Calculations on Pt₃AgCu₄ (#25) (under uniaxial strain of -2% in the [010] direction) with EAM (force field) yield a mean atomic volume of 13.2 Å3/atom.
With PBEsol, we obtain for HgSe (#160) (constrained to the CdSe lattice) an elastic tensor component C44 of 10.98 GPa, a polycrystalline Poisson's ratio ν (Hill average) of 0.397, a polycrystalline longitudinal sound velocity of 3.041 km s⁻¹, an isotropic aggregate V_S of 1.257 km s⁻¹ and a Debye temperature from elastic constants of 139.1 K. As measured, unstrained HgSe (F-43m) has a Poisson's ratio of 0.361 (isotropic average of measured elastic constants) and a Debye temperature of 151 K (from elastic constants, 10 MHz pulse-echo elastic constants).
With r2SCAN, we obtain for La₂NTeF (#12) (constrained to the La₂NSeF lattice) (remark: doubtful) a directionally averaged hole effective mass (harmonic mean) of 0.716 mₑ.
With HSE06, we obtain for Sr₂MgH₆ (#164) (remark: doubtful) a directionally averaged hole effective mass (harmonic mean) of 0.846 mₑ.